Within RPBE, the (10-10) surface of Pd3Te8 (R-3) is found to have an E_ads of OOH (RPBE) of 4.33 eV.
BiIn7Ga24O48 (Cm) was studied in B3LYP, where its ΔEf equals -1.82 eV atom⁻¹.
Within r2SCAN, Y2PdAg (Fm-3m, #225) is found to have a density of 7.22 g/cc, an energy relative to competing phases of 31 meV atom⁻¹, an atomization energy per atom of 4.40 eV atom⁻¹ and a density of states at the Fermi level of 0.70 per eV per atom.
ZnMoN2(10-10) (P6_3mc, #186) was studied in r2SCAN, where its adsorption energy E_ads of O at the r2SCAN level equals -1.942 eV.
Within r2SCAN, AgZnGaS3 (C222_1, #20) (elements: metals) is found to have a lowest E_f (antisite pair) of 0.27 eV.
Ti2TcAl (Fm-3m, #225) was studied in r2SCAN, where its surface energy of the most stable facet and termination equals 2.12 J m⁻² and its work function ϕ of the energetically favoured termination of the easiest-to-form crystal face equals 4.54 eV.
Within QSGW with the vertex, ZnSnSb2 (I-42d, #122) is found to have a quasiparticle band gap from QSGW including vertex corrections of 0.48 eV and a smallest direct gap in vertex-corrected quasiparticle self-consistent GW of 0.48 eV. Experimentally, it has a band gap of 0.4 eV (chalcopyrite, 298 K) and a band gap of 0.4 eV.
Within r2SCAN, Ag8Zn4MnSc3F28(010) (Pm, #6) is found to have a surface formation energy of 0.52 J m⁻².
Within r2SCAN, La2Ni3IrGe4 (P4mm) is found to have a computed band-gap energy of 0.00 eV.
Within RPBE, Nd2Ni12P7 (P-6) is found to have a RPBE-calculated hydrogen adsorption energy ΔE_H* of -0.59 eV, a RPBE-calculated sulfur adsorption energy ΔE_S* of -1.75 eV and a DFT-RPBE ΔΔE_ads(H − S) of 1.16 eV.
The (31-2) surface of Ca4MnO5 (C2/m) was studied in r2SCAN (remark: on (31−2), next to Mn and O), where its E_ads(dissociated H2, adjacent fragments, r2SCAN) equals 0.07 eV.
KAgBiCl5(10-2) (C2/c, #15) was studied in r2SCAN (remark: perhaps lowered by a distortion), where its surface formation energy equals 0.14 J m⁻².